When orthorhombic CoCuFe₂ in Pmmm is calculated with DFT (PBEsol), the volume is 11.0 A^3/atom.
When ScPb2TaO6 in Amm2 (+3% biaxial strain in the (100) plane) is calculated with SevenNet-0+D3(BJ) (machine-learned potential), the volume is 14.4 A^3/atom.
When monoclinic Si₈TaTi₃ in Cm is calculated with PET-MAD-S 1.6 (machine-learned potential), the volume is 14.2 A^3/atom.
When orthorhombic Hg₂SSe in Pmc2₁ is calculated with Stillinger-Weber (force field), the volume is 26.6 A^3/atom.
When Hf3ZrSe8 in C2/m (+1% biaxial strain in the (100) plane) is calculated with r2SCAN+D3(BJ), the volume is 25.6 A^3/atom.
When cubic MnS in Fm3̄m is calculated with DFT (PBEsol) (remark: not the ground state), the volume is 15.2 A^3/atom. Experiment gives it a volume of 17.82 Å³/atom (diffraction).
We ran DFT (PBE) on CaCuO2 in P4/mmm (-4.5% biaxial strain in the (100) plane) and found that its volume is 11.5 A^3/atom.
We ran PET-MAD-S 1.6 (machine-learned potential) on cubic O₂Ti in Fd3̄m (under uniaxial strain of -1.6% in the [001] direction) and found that its volume is 24.1 A^3/atom. As measured, unstrained O2Ti (P42/mnm) has a volume of 10.41 Å³/atom (diffraction).
When cubic CSn₇ in P4̄3m is calculated with DFT (PBE), the volume is 30.8 A^3/atom.
We ran PET-OMat-S (machine-learned potential) on tetragonal Th₂Zn in I4/mcm and found that its volume is 27.2 A^3/atom. Experiment gives it a volume of 27.15 Å³/atom (diffraction).
We ran DFT (PBE) on cubic Ba₂NbO₆Ru in Fm3̄m and found that its volume is 13.6 A^3/atom.
We ran DFT-LDA on rhombohedral Al₅N₆Sc in R3 (biaxially strained by +2% in the (112̄0) plane) and found that its volume is 11.0 A^3/atom.
We ran PET-OMat-S (machine-learned potential) on monoclinic Co₆HfSi₆Zr₂ in C2/m (under uniaxial strain of +1.5% in the [100] direction) and found that its volume is 13.6 A^3/atom.
We ran rev-vdW-DF2 on trigonal S₃Se₅Zr₄ in P3m1 and found that its volume is 24.1 A^3/atom.
When trigonal GeSi in P3m1 (biaxially strained by -0.75% in the (0001) plane) is calculated with GFN1-xTB (tight binding), the volume is 22.9 A^3/atom.
We ran DFT (PBE) on Zn4SnGeSi2N8 in P1 (-1% uniaxial strain along [100]) and found that its volume is 11.6 A^3/atom.
When tetragonal O₄SiSn in I4₁md (under uniaxial strain of +0.5% in the [001] direction) is calculated with DFT (PBE), the volume is 10.4 A^3/atom.
When tetragonal CoSi₂ in I4/mmm is calculated with PW91, the volume is 12.2 A^3/atom. When CoSi2 (Fm-3m) is measured, the volume is 12.87 Å³/atom (diffraction).
When monoclinic MnO₈SnTa₂ in C2/m (biaxially strained by +2.4% in the (100) plane) is calculated with DFT (PBEsol), the volume is 14.7 A^3/atom.
When rhombohedral KO₃Ta in R3m is calculated with vdW-DF-C09, the volume is 12.7 A^3/atom. In experiments on KO3Ta (Pm-3m), the volume is 12.69 Å³/atom (298 K, diffraction).
We ran r2SCAN meta-GGA on orthorhombic B₄Hf₃Ti in Cmmm (at 9 GPa) and found that its volume is 12.8 A^3/atom.
When Na3AsP2H18 in P-3m1 (+0.75% biaxial strain in the (10-10) plane) is calculated with DFT (PBE), the volume is 9.4 A^3/atom.
When BaSn2S3 in Cmcm is calculated with DFT (PBEsol), the volume is 29.1 A^3/atom. In the lab, BaSn2S3 (P21/m) shows a volume of 26.70 Å³/atom (diffraction).
We ran Tersoff (force field) on SiGe7 in Cm (at 4 GPa) and found that its volume is 21.3 A^3/atom.